DFT results

Q: What does HSE06 give for BeZn3Te4 (beryllium zinc telluride) [P3m1] (shear strain of +3.6% between the [1-100] and [0001] directions)?
A: The calculated bandgap is 2.52 eV.

Experiment gives HfO2 (phase not stated) a band gap of 5.8 eV.
Q: What does HSE03 give for rutile hafnium dioxide?
A: The calculated bandgap is 5.28 eV.

Task: estimate the LDA result for the Ni-Al compound Ni3Al7 [Im-3m] (fixed Pt3Al7 cell).
Answer: calculated bandgap 0.00 eV

Q: What does LDA give for Mo1 S3 Se1 W1 [Cm] (shear strain of +4.5% between the [001] and [010] directions)?
A: The calculated bandgap is 0.87 eV.

As measured, unstrained GaAs (phase not stated) has a band gap of 1.43 eV (E0 gap).
Task: estimate the GGA-PBEsol result for GaAs (gallium(III) arsenide) [Fm-3m] (fixed InAs cell).
Answer: calculated bandgap 0.00 eV

Task: estimate the HSE06@PBE result for As3 Ga7 In1 P5 [Cm] (+1% [010] uniaxial strain) (remark: doubtful: the k-mesh, or the interpolation on it, may be too coarse).
Answer: calculated bandgap 1.49 eV

Q: What does GW (G₀W₀@PBE) give for Al2 As1 P1 [Pmn21]?
A: The calculated bandgap is 2.42 eV.

When MgGeN2 (Pna21) is measured, the band gap is 4.28 eV (film, optical transmittance).
Task: estimate the HSE06@PBE result for orthorhombic magnesium germanium nitride (-0.75% (001) biaxial strain).
Answer: calculated bandgap 4.01 eV

In experiments on Ga0.6In0.4P (alloy, F-43m), the optical gap is 1.85 eV (continuous film 3-3.5 nm thick on GaP(111), made by In ion implantation and annealing, optical absorption edge extrapolation).
Q: What does GGA-PBEsol give for In2Ga3P5 (indium gallium phosphide) [R3m]?
A: The calculated bandgap is 0.78 eV.

Task: estimate the HSE06 result for AgAuY2O4 (silver gold yttrium oxide) [P-6m2].
Answer: calculated bandgap 3.61 eV

Task: estimate the HSE06@PBE result for double perovskite LiLa2RuO6.
Answer: calculated bandgap 2.22 eV

Q: What does HSE06@PBE give for Ge1 O8 Si2 Sn1 [C2] (-0.8% [100] uniaxial strain)?
A: The calculated bandgap is 5.34 eV.

When PbSe (Fm-3m) is measured, the band gap is 0.26 eV (295 K, optical absorption edge).
Task: estimate the HSEsol result for B1 lead(II) selenide.
Answer: calculated bandgap 0.77 eV

Q: What does GGA-PBEsol give for Fe3Co2Pd7 [P-4m2]?
A: The calculated bandgap is 0.00 eV.

Q: What does HSE06@PBE give for Sn2HfGeN4 [Cm] (+0.75% uniaxial strain along [100])?
A: The calculated bandgap is 1.93 eV.

Q: What does HSE06 give for TiSiO4 (titanium orthosilicate) [Cmmm] (+1.6% (010) biaxial strain)?
A: The calculated bandgap is 2.60 eV.